{"compound": "Mo5Si3", "space_group": "P63/mcm, hexagonal", "system": "-2% [0001] uniaxial strain", "method": "MACE-MPA-0 (machine-learned potential)", "average volume per atom [Å^3/atom]": 14.3, "observed": "unstrained Mo5Si3 (I4/mcm): volume = 14.17 Å³/atom (diffraction)"}